Calculated properties

Task: estimate the MS0 result for RuPd₃Ge₂Si₂ (space group No. 99) (+0.75% biaxial strain in the (001) plane).
Answer: net spin moment 0.07 μB/atom

Task: estimate the PBEsol result for Cu2InAlSe4 (space group Fmm2).
Answer: optical absorption threshold at 10 per micron 1.489 eV, 589 nm reflectivity 27.35 %, RI at 589 nm 3.020, k (589 nm) 0.684, RI at 193 nm 1.966 and k (193 nm) 2.154

Q: What does PET-MAD-S 1.6 (machine-learned potential) give for SrLaAgZn (space group No. 6) (Pm order with 75% unlike pairs)?
A: The configurational energy (Amm2 ordering taken as zero) is -7.762 meV atom⁻¹.

Task: estimate the PET-OMat-S (machine-learned potential) result for IrO2 (space group P42/mnm) (+6.75% shear strain between [110] and [001]).
Answer: total energy per atom referenced to zero strain 16.26 meV atom⁻¹ and shear stress 7.340 GPa

Task: estimate the MACE-MPA-0 (machine-learned potential) result for Cd₄MgS₃Te₂ (space group No. 8).
Answer: formation energy -0.66 eV atom⁻¹

Task: estimate the PBEsol result for CaRh3Ge2 (space group P6/mmm) (-3% uniaxial strain along [0001], other dimensions held).
Answer: total energy per atom referenced to zero strain 16.54 meV atom⁻¹ and uniaxial stress (+ tensile, − compressive) -10.85 GPa

Task: estimate the PET-MAD-S 1.6 (machine-learned potential) result for CaCd2P2 (space group P-3m1) (-2% biaxial strain in the (0001) plane).
Answer: total energy per atom referenced to zero strain 7.939 meV atom⁻¹ and average in-plane normal stress (+ tensile, − compressive) -2.919 GPa

Task: estimate the HSE06 result for Ag7In (space group Fmmm).
Answer: D(E) averaged from about 0.2 eV below to about 0.2 eV above EF 0.224 states/eV per atom

Task: estimate the optPBE-vdW result for CdPb₄Se₅ (space group No. 139).
Answer: formation energy -0.57 eV atom⁻¹

Task: estimate the HSE06 result for GaIn₃AlN₅ (space group No. 160) (-1.5% uniaxial strain along [11-20]).
Answer: average lateral strain 0.417 %

Task: estimate the optB88-vdW result for NaCl-type gallium monotelluride (at 6 GPa).
Answer: atomic volume 23.6 Å^3/atom
In experiments on GaTe (C2/m) at ambient pressure, the volume is 29.94 Å³/atom (diffraction).

Q: What does PBEsol give for BaCaAl4Se4Te4 (space group C222) (+1.5% uniaxial strain along [010])?
A: The direction-averaged hole mass mh (harmonic mean) is 0.597 m_0, the total energy per atom referenced to zero strain is 0.733 meV atom⁻¹ and the uniaxial stress (+ tensile, − compressive) is 0.532 GPa.

Q: What does PBEsol give for SmFe2C2 (space group I4/mmm)?
A: The atomic volume is 11.5 Å^3/atom.

Task: estimate the PET-OMat-S+D3(BJ) (machine-learned potential) result for B3 beryllium selenide (-3% biaxial strain in the (111) plane).
Answer: atomic volume 15.9 Å^3/atom

Task: estimate the rMS-RPBEl result for Mo₂CrRuN₄ (space group No. 156) (P3m1 order with 4% unlike pairs).
Answer: D(E) averaged from about 0.4 eV below to about 0.4 eV above EF 0.578 states/eV per atom

Q: What does PET-OMat-S (machine-learned potential) give for IrB2 (space group Pmmn)?
A: The formation energy is -0.09 eV atom⁻¹.

Q: What does LDA give for GeSi5 (space group C222) (+3% biaxial strain in the (001) plane) (remark: doubtful: the gap is so narrow that the bands may be crossed or inverted)?
A: The theoretical direct band gap is 0.177 eV.

Task: estimate the GLLB-SC result for InAl₇As₇P (space group No. 8) (at 8 GPa).
Answer: direction-averaged hole mass mh (harmonic mean) 0.343 m_0

Q: What does r²SCAN give for ordered Sc₂S₀.₅Te₂.₅ (space group No. 12)?
A: The formation energy is -1.48 eV atom⁻¹.

Q: What does vdW-DF2 give for SrCa₃Rh₂Ag₂N₂ (space group No. 69)?
A: The atomic volume is 21.4 Å^3/atom.

Task: estimate the PBEsol result for Co₂CuAl₄ (space group No. 166) (remark: without LO-TO splitting).
Answer: highest-frequency Γ mode without LO–TO splitting 379 cm-1

Q: What does HSE06 give for CsLaPbF₆ (space group No. 150) (P3 order with 40% unlike pairs)?
A: The formation energy is -3.35 eV atom⁻¹.

Task: estimate the mBEEF result for Ti₂NbMoS₈ (space group No. 25).
Answer: D(E) averaged from about 0.4 eV below to about 0.4 eV above EF 0.334 states/eV per atom

Task: estimate the MACE-MPA-0 (machine-learned potential) result for Bi₃SbTe₆ (space group No. 166) (R-3m order with 0% unlike pairs) (remark: doubtful: it includes the strain energy of another functional's geometry).
Answer: formation energy -0.25 eV atom⁻¹

Q: What does PBEsol give for Gd₃Fe₅O₁₂ garnet?
A: The highest spin moment of any atom is 6.894 μB, the polycrystalline Poisson's ratio ν (Hill average) is 0.329, the aggregate compressional wave velocity VP is 6.190 km s⁻¹, the shear sound speed (polycrystalline) is 3.125 km s⁻¹ and the elastic Debye temperature θD is 462.9 K.
As measured, it has a Debye temperature of 491 K (from elastic constants).

Q: What does HSE12 give for Zr₃S₄SeTe (space group No. 156)?
A: The theoretical bandgap energy is 0.00 eV.

Q: What does EAM (force field) give for B2 cobalt monoaluminide?
A: The polycrystalline shear modulus in the Voigt-Reuss-Hill approximation is 30.34 GPa, the Young's modulus E in the Hill approximation is 84.50 GPa, the elastic stiffness constant C11 is 140.6 GPa, the elastic stiffness constant C12 is 126.8 GPa, the elastic stiffness constant C44 is 71.42 GPa and the polycrystalline Poisson's ratio ν (Hill average) is 0.393.
Experimentally, it has a Young's modulus of 294 GPa (B2).

Q: What does r2SCAN+rVV10 give for TiMoReS6 (space group P3m1) (at 1 GPa)?
A: The D(E) averaged from about 0.2 eV below to about 0.2 eV above EF is 0.328 states/eV per atom, the spin polarisation in the vicinity of the Fermi level is 50.11 % and the highest spin moment of any atom is 0.477 μB.

Q: What does r²SCAN give for Be2Zn5S7 (space group R3m) (+3% biaxial strain in the (0001) plane, other dimensions held)?
A: The direction-averaged hole mass mh (harmonic mean) is 0.598 m_0, the total energy per atom referenced to zero strain is 18.44 meV atom⁻¹ and the average in-plane normal stress (+ tensile, − compressive) is 5.095 GPa.

Task: estimate the r2SCAN+rVV10 result for Tl₂LiMnH₆ (space group No. 164).
Answer: highest spin moment of any atom 1.706 μB and element-resolved orbital moment for the most magnetic element -0.020 μB

Q: What does AM05 give for AgAsF4 (space group Pmn21) (remark: doubtful: it includes the strain energy of another functional's geometry)?
A: The formation energy is -1.58 eV atom⁻¹.

Q: What does PBEsol+DMFT give for ZrV₂S₄ (space group No. 8)?
A: The largest lasting magnetic moment of any d shell in the paramagnetic regime is 2.797 μB and the largest instantaneous d-shell moment m_inst is 2.982 μB.